formula; space group; case; method; remark; result; expt.
Na₂Al₂SeS₃; C2; -; r²SCAN; doubtful; mh* (harmonic average over directions) 1.762 m_e; -
Ti₆CuTe₂; P-62m; at the lattice parameters of Zr₆CuTe₂; r²SCAN; -; computed energy band gap 0.00 eV; -
hexagonal WSi₂; -; uniaxial strain ∥ [1-100]: +0.8%; GGA-PBEsol; -; computed energy band gap 0.00 eV; WSi2 (hexagonal, P6222): band gap 0.4 eV (film, from temperature dependence of resistivity, resistivity versus temperature)
HfZr₂Cu; P4/mmm; -; GGA-PBEsol; -; "single-crystal elastic constant C33 153.0 GPa; single-crystal elastic constant C44 66.40 GPa; Hill-averaged Poisson ratio 0.316; aggregate compressional wave velocity VP 4.449 km/s; speed of sound (shear waves, polycrystal) 2.308 km/s; Debye temperature (elastic) 286.6 K"; -
Ba₂CuO₂Cl₂; I4/mmm; at the lattice parameters of Sr₂CuO₂Cl₂; r²SCAN; -; density of electronic states g(E) within roughly 0.2 eV on either side of the Fermi level 0.114 states/eV per atom; -
In₂AlP₂As; P3m1; under biaxial strain of +1.6% in the (0001) plane; GGA-PBEsol; -; cell volume per atom 25.1 Å³/atom; -
NiCuPt; Imma; under 4.5 GPa; GGA-PBEsol; -; net magnetic moment μ 0.19 μB/atom; -
ZnTiO₃; I4/mcm; -; DFT-LDA; -; computed Eg^dir 1.529 eV; ZnTiO3 (R-3): band gap 3.1 eV
Ir₃Cu; I4/mmm; -; GGA-PBEsol; -; lowest optical-branch frequency at the BZ center (negative for an imaginary mode) 138.2 cm⁻¹; -
Sc₅Zn₄Al; P4/mmm; -; GGA-PBEsol; -; "single-crystal elastic constant C33 110.4 GPa; single-crystal elastic constant C44 77.97 GPa; Hill-averaged Poisson ratio 0.258; aggregate compressional wave velocity VP 5.610 km/s; speed of sound (shear waves, polycrystal) 3.205 km/s; Debye temperature (elastic) 403.5 K"; -
WIr2; C2/m; -; DFT-LDA; -; ΔHf -0.24 eV atom⁻¹; -
C8H18N4O6; P21/c; at 0.5 GPa; r²SCAN+rVV10; -; cell volume per atom 7.7 Å³/atom; C8H18N4O6 (P21/c) at ambient pressure: volume 9.10 Å³/atom (300 K, diffraction)